First-principles data

Compound	Space group	Theory	Remark	Calculated electronic band gap [eV]	measured
RbGaI3	P21/c	DFT-HSE06	-	3.42	-
MgSm2Se4	Fd-3m	DFT-HSE06	4f levels left out	1.93	-
ordered ZnTe0.875S0.125	F-43m	DD-RSH-CAM with spin-orbit coupling	-	1.71	-
ZnIn2SnP4	I-4	DFT-HSE06	-	1.46	-
RbH2I3O9	P1	HSE06+D3	-	4.89	-
Ba4Nb2O9	P-62m	DFT-HSE06	-	4.92	-
CdAg2SiSe3S	Pmn2_1	DFT-HSE06	-	1.76	-
La3SbN2	Pmmn	DFT-r2SCAN	-	0.14	-
Na2Sc(CO3)(PO4)	P21/m	PBE0	-	7.47	-
Mg6Ge2Si	Immm	an optimally tuned hybrid with spin-orbit coupling	-	0.51	-
IrFeO4	P2/c	DFT-r2SCAN	-	0.00	-
GeSiTe3	P-1	DFT-HSE06	-	1.97	-
α-bismuth niobate	-	r²SCANh	-	4.30	band gap 3.08 eV (powder, diffuse reflectance)
BaY2PtO5	P4/mbm	DFT-HSE06	-	4.06	-
Pt3La2Ge	R-3m	DFT-r2SCAN	-	0.00	-
PmAg3Te3	R-3	DFT-HSE06	4f levels left out	1.79	-
Al3Os	P6_3/mmc	DFT-r2SCAN	-	0.00	-
CaLaGa2	Amm2	r²SCAN+rVV10	-	0.00	-
Bi2MgTiO6 (bismuth magnesium titanate)	R3	r²SCANh	-	3.94	-
CeSc3(BO3)4	R32	DFT-HSE06	-	4.79	-
CaY2Te4	P2/m	DD-RSH-CAM with spin-orbit coupling	-	1.23	-
In2GeTe	I-42d	DFT-HSE06	-	0.39	-
CuAl3As2Se2	P-4m2	DFT-HSE06	-	2.05	-
WSn3O6	C2/c	DFT-HSE06	-	2.66	-